First-principles data

| formula | space group | system | theory | computed band gap [eV] | lab value |
|---|---|---|---|---|---|
| cubic Sc | Fm-3m | spin polarization neglected | r²SCAN+rVV10 | 0.00 | Sc (P63/mmc): band gap = 0 eV (a metal, no gap) |
| orthorhombic Li5TiP3 (lithium titanium phosphide) | Imm2 | - | r²SCAN+rVV10 | 1.47 | - |